Sc2Zr5O13 (space group R3) by r2SCAN => volume per atom 11 Å³ per atom
EuAuP (space group P63/mmc) by r2SCAN => volume per atom 22 Å³ per atom; vs expt.: volume 22.17 Å³/atom (diffraction)
CaZnCoF6 (space group P-31c) by r²SCAN+U => volume per atom 13 Å³ per atom
VNbO4 (space group C2/m, monoclinic) by r²SCAN+U => volume per atom 13 Å³ per atom